Calculated properties

With r2SCAN meta-GGA, we obtain for NaSrIrH6 (F-43m) a net magnetic moment μ of 0.00 μB per atom. With r2SCAN meta-GGA, we obtain for Mg₂NBr (R3̄m) a volume of 15.2 Å^3/atom. Calculations on Li2(IO3)2(O2) (P1) with HSE06 hybrid DFT yield a calculated smallest direct band-gap energy Eg,dir of 3.71 eV. Calculations on LiNbO3-type ULiO₃ with r2SCAN+U yield a B0 of 92 GPa. Calculations on Be₂MgAs₂ (P3̄m1) with HSE06 hybrid DFT yield a calculated smallest direct band-gap energy Eg,dir of 3.15 eV. With r2SCAN meta-GGA, we obtain for Nb3Si (Pnma) a volume of 17.0 Å^3/atom. Experimentally, Nb3Si (Pm-3m) has a volume of 18.79 Å³/atom (diffraction). With r2SCAN meta-GGA, we obtain for SrSiF6 (R-3) a ΔHf of -3.81 eV/atom. Calculations on CsInBr3 (Fm-3m) with HSEsol yield a calculated band gap Eg of 1.15 eV. Calculations on Al₉Mg₂Y₃ (Immm) with DFT (PBE) yield a volume of 20.4 Å^3/atom. Calculations on BeOs₂Cr (Fm3̄m) with r2SCAN meta-GGA yield an elastic shear modulus of 131 GPa and a Young's modulus (Y) of 343 GPa. With HSE06 hybrid DFT, we obtain for Lu₃O₄Cl (R3̄m) a calculated smallest direct band-gap energy Eg,dir of 5.76 eV. Calculations on Li3FeO4 (I-42m) with r2SCAN+U yield a maximum on-site magnetic moment of 2.42 Bohr magnetons, a magnetic polarization J of 0.42 T and an energy change from FM to the most stable non-FM ordering of 10 meV per magnetic atom. With r2SCAN+U, we obtain for V₂FeZnLiO₈ (Cm) a ΔHf of -2.15 eV/atom. Calculations on Zr₂YLiO₆ (Pmn2₁) with r2SCAN meta-GGA yield a calculated density of 4.82 g/cm3, an E_hull (compound itself excluded from the hull) of 82 meV atom⁻¹ and a cohesive energy (E_coh) of 6.89 eV/atom. Calculations on SnF₃ (Fm3̄m) with DFT (PBE) yield a ΔHf of -2.41 eV/atom. With r2SCAN meta-GGA, we obtain for AlTiHf (P6₃/mmc) a net magnetic moment μ of 0.00 μB per atom. Calculations on SnCsBrCl₂ perovskite (P4/mmm) with HSE06 hybrid DFT yield a calculated smallest direct band-gap energy Eg,dir of 0.78 eV. When SnCsBrCl2 (alloy, Pm-3m) is measured, the band gap is 2.42 eV (diffuse reflectance). With DFT (PBE), we obtain for AlBaSi (P6̄m2) a volume of 27.8 Å^3/atom. Calculations on ZnPd₈ (I4/mmm) with r2SCAN meta-GGA yield a calculated density of 11.49 g/cm3, an E_hull (compound itself excluded from the hull) of -6 meV atom⁻¹, a cohesive energy (E_coh) of 3.97 eV/atom and a density of states at the Fermi level of 1.39 per eV per atom. Calculations on GeO (R3m) with r2SCAN+rVV10 yield a ΔHf of -0.91 eV/atom. In experiments on GeO (phase not stated), the formation enthalpy is -262 kJ/mol (298 K). With r2SCAN meta-GGA, we obtain for BaK₂SiO₄ (Pmn2₁) a volume of 17.0 Å^3/atom. Calculations on BeEuCaO₃ (C2/m) with the learned potential PET-OMATPES, at its own relaxed structure and not DFT's yield a MLIP-relaxed volume of 13.08 Å^3/atom, a ΔEf (MLIP-only relaxation) of -2.962 eV/atom and an energy above hull after MLIP-only relaxation of 130 meV atom⁻¹. Calculations on FeRbCl₃ (Amm2) with DFT (PBE) yield a calculated smallest direct band-gap energy Eg,dir of 0.17 eV. Calculations on V₃Cr₂Ba₂O₉ (P4/mmm) with DFT (PBE) yield a maximum on-site magnetic moment of 1.31 Bohr magnetons, a magnetic polarization J of 0.01 T and a modulus of the electron spin polarization P(EF) of 7 %.